DFT (PBEsol) run on antifluorite lithium sulfide finished: V/N = 15.1 Å³/atom [experiment: volume = 15.62 Å³/atom (diffraction)]
PET-OMat-S (machine-learned potential) run on barium nitride hydride (Ba2NH) (R-3m, No. 166), +1% (0001) biaxial strain finished: V/N = 25.1 Å³/atom [experiment: unstrained Ba2NH (R-3m): volume = 23.97 Å³/atom (293 K, diffraction)]
GFN1-xTB (tight binding) run on B3N2As (I-4m2, No. 119), -1.6% (001) biaxial strain finished: V/N = 8.1 Å³/atom
DFT (PBEsol) run on wurtzite magnesium selenide (P6_3mc, No. 186) finished: V/N = 26.1 Å³/atom